Computed values

We ran rVV10 on Si_Ga in Pt3GaO8 in R-3m, rhombohedral (1 in every 4 substituted) and found that its substitution energy is -2.8 eV. When Ga4Sb3As in Amm2, orthorhombic is calculated with r2SCAN meta-GGA, the volume is 29 Å³ per atom. When a two-dimensional crystal of GaGeSe in R-3m, rhombohedral (layer number N = 1) is calculated with HSE06+D3, the mean distance to the nearest neighbour is 2.441 Å, the height between the outermost atoms is 7.931 Å and the lattice constant a is 3.873 Å. We ran HSE06 hybrid DFT on Mo_Nb^0 (site 3 of 3) in Nb3Mo4 in R3m, rhombohedral (Mo-rich environment, 28 atoms per supercell) (remark: doubtful: it includes the strain energy of another functional's geometry) and found that its formation energy is -0.1 eV. When a slab cut parallel to the (10-10) plane of Nb2RuAl3 (ca. 13 Å thick, in the ordered crystal's own setting, outermost Al sites occupied by Ti) is calculated with DFT (PBEsol), the mean distance to the nearest neighbour is 2.592 Å, the height between the outermost atoms is 12.06 Å and the distance from a replaced site to the nearest atom of the rest of the film is 2.411 Å. We ran r2SCAN meta-GGA on KSnH in Ama2 and found that its formation energy is -0.2 eV per atom. When Pb_Sb in CuSbSnS4 in Imma, orthorhombic (1 in every 4 substituted) is calculated with HSE06 hybrid DFT, the substitution energy is 0.0 eV. We ran r²SCAN+D3(BJ) on In7GaSe7S in Pm, monoclinic and found that its lattice constant a is 6.877 Å, its lattice constant b is 3.966 Å and its lattice constant c is 16.74 Å. When Rb2LiVF6 in Fm-3m, cubic is calculated with r2SCAN meta-GGA (remark: doubtful: the average over energy may be far from the value at the Fermi level itself, and can even change the other way), the density of states within about 0.4 eV of the Fermi level is 0.418 states/eV per atom. When Au_Ir in TiFe2Ir in F-43m, cubic (1 in every 8 substituted) is calculated with DFT (PBEsol), the density of states within about 0.4 eV of the Fermi level is 0.628 states/eV per atom, the spin polarisation near the Fermi level is -25.11 %, the net spin moment of the cell is 37.6 μB and the largest spin moment on one atom is 2.878 μB. We ran r²SCAN+D3(BJ) on Cl substituting for S (site 2 of 5) in Hf2Sn2S5Se3 in Pm (1 in 10) and found that its substitution energy is 0.0 eV. We ran WC on NiAs-type IrSn in P63/mmc, hexagonal and found that its density of states within about 0.2 eV of the Fermi level is 0.394 states/eV per atom and its mean Fermi velocity is 7.931 10⁵ m/s. When Co_Ir in BaIrNiCu in R3m, rhombohedral (1 in every 8 substituted) is calculated with DFT (PBEsol), the density of states within about 0.4 eV of the Fermi level is 0.851 states/eV per atom, the spin polarisation near the Fermi level is -10.21 %, the net spin moment of the cell is 1.794 μB and the largest spin moment on one atom is 1.423 μB. We ran DFT (PBEsol) on a (001) slab of vanadium(III) oxyfluoride (VOF) in P41212, tetragonal (t_film = 12.1 Å) and found that its work function is 3.4 eV. When Sb substituting for Ti in FeB-type TiSi in Pnma (1 in 16) is calculated with r2SCAN meta-GGA, the substitution energy is 5.3 eV. When Br substituting for Se (site 2 of 3) in Ga8TeSe3S4 in P1 (1 in 6) is calculated with rVV10, the substitution energy is 0.7 eV. When Mg4Se3S in R3m, rhombohedral is calculated with DFT-LDA, the energy of mixing from MgSe and MgS in the I-43m structure is 1.392 meV/atom. We ran DFT-LDA on MgRuO4 in P21/c (remark: doubtful: it includes the strain energy of another functional's geometry) and found that its formation energy is -1.8 eV per atom. When MnIr2Al3 in P4/mmm is calculated with PBEsol+DMFT, the largest lasting moment of a d shell in the paramagnet is 2.416 μB and the largest instantaneous moment of a d shell is 2.861 μB. When PuSb in Fm-3m is calculated with HSE12s, the magnetic moment is 2.5 μB per atom. In the lab, PuSb (Fm-3m) shows a saturation moment per atom of 0.34 μB (single crystal, 5 K, SQUID magnetization). When a neutral O vacancy (site 2 of 2) in VIn2AlO6 in R3 (40-atom cell, from the pure elements) is calculated with HSE06 hybrid DFT, the formation energy is 4.5 eV. When BaCu2Sb2 in P4/nmm is calculated with MS-B86bl (remark: doubtful: it includes the strain energy of another functional's geometry), the formation energy is -0.5 eV per atom. When V_Sn^0 in La6SnSb in P4/mmm, tetragonal (32-atom host supercell) is calculated with r²SCAN+SOC, the density of states within about 0.4 eV of the Fermi level is 1.196 states/eV per atom. We ran PBEsol+DMFT on Co2Mn3O8 in C2/m, monoclinic and found that its largest lasting moment of a d shell in the paramagnet is 2.938 μB and its largest instantaneous moment of a d shell is 3.129 μB.